Computed values

| Compound | Space group | measured | Theory | Average volume per atom [Å^3/atom] |
|---|---|---|---|---|
| cubic Laves phase PrPt2 | - | volume 19.09 Å³/atom (diffraction) | MACE-MPA-0 (a learned potential that was trained on PBE), at its own relaxed structure and not DFT's | 20 |
| orthorhombic Ruddlesden–Popper La4Ni3O10 | Cmce | volume 12.16 Å³/atom (diffraction) | r2SCAN+D3 | 12 |
| SeO2 | P42/mbc | volume 14.58 Å³/atom (139 K, diffraction) | RPBE | 20 |
| V2GeC | P63/mmc | - | rev-vdW-DF2 | 12 |
| LaCuOTe | P4/nmm | - | MS2 | 20 |
| Heusler Co2MnGe | - | - | DFT (PBE) | 12 |
| BaCoF4 | Cmc21 | volume 15.02 Å³/atom (diffraction) | r2SCANh | 15 |
| α-BeBr2 | - | volume 26.77 Å³/atom (diffraction) | DFT (r2SCAN) | 29 |
| rock-salt YbTe | - | volume 32.25 Å³/atom (diffraction) | r2SCAN0 | 32 |
| marcasite-type OsSb2 | - | volume 21.26 Å³/atom (diffraction) | r2SCAN+D3 | 21 |
| L21 Ru2VGe | - | - | OFR2 | 13 |
| CeB4 | P4/mbm | volume 10.62 Å³/atom (diffraction) | B3LYP | 11 |
| NbPt3 | P21/m | volume 15.35 Å³/atom (diffraction) | PBE0 | 15 |
| CdI2-type SnSe2 | - | volume 25.64 Å³/atom (diffraction) | MACE-MPA-0 (a learned potential that was trained on PBE), at its own relaxed structure and not DFT's | 29 |
| hexagonal TiB2 | - | volume 8.59 Å³/atom (diffraction) | r2SCAN+rVV10 | 8 |
| hcp Y | - | volume 33.01 Å³/atom (diffraction) | HSE06+D3 | 32 |
| spinel ZnGa2O4 | Fd-3m | - | DFT (PBEsol) | 10 |
| columbite MnNb2O6 | - | volume 11.73 Å³/atom (diffraction) | DFT-LDA | 11 |
| Na2Ti2As2O | I4/mmm | - | HSE06+D3 | 17 |
| LaCoGe3 | I4mm | volume 18.67 Å³/atom (diffraction) | DFT-LDA | 18 |
| β-LiAl | Fd-3m | - | hybrid DFT (HSE06) | 16 |
| Pd2Ga | Pnma | volume 14.54 Å³/atom (diffraction) | PBE+D3 | 14 |
| Mn3B4 | Immm | volume 8.24 Å³/atom (diffraction) | PBE+D3 | 8 |
| Cu2Sb-type Mn2Sb | - | volume 18.17 Å³/atom (diffraction) | LAK | 20 |
| hercynite (FeAl2O4) | - | volume 9.69 Å³/atom (diffraction) | r2SCAN0 | 9 |
| B2 ScIr | Pm-3m | volume 16.48 Å³/atom (diffraction) | r2SCAN+rVV10 | 16 |
| CsInCl3 | I4/m | - | rVV10 | 32 |
| Er3Al5O12 | Ia-3d | volume 10.72 Å³/atom (102 K, diffraction) | BLYP | 11 |
| wurtzite MgTe | P63mc | volume 33.00 Å³/atom (diffraction) | revPBE | 35 |
| CaMg2Bi2 | P-3m1 | volume 29.76 Å³/atom (diffraction) | optB88-vdW | 30 |
| SrIn2As2 | P63/mmc | - | SCAN | 28 |
| SbO2 | Pna21 | volume 12.81 Å³/atom (diffraction) | MACE-MPA-0 (a learned potential that was trained on PBE), at its own relaxed structure and not DFT's | 14 |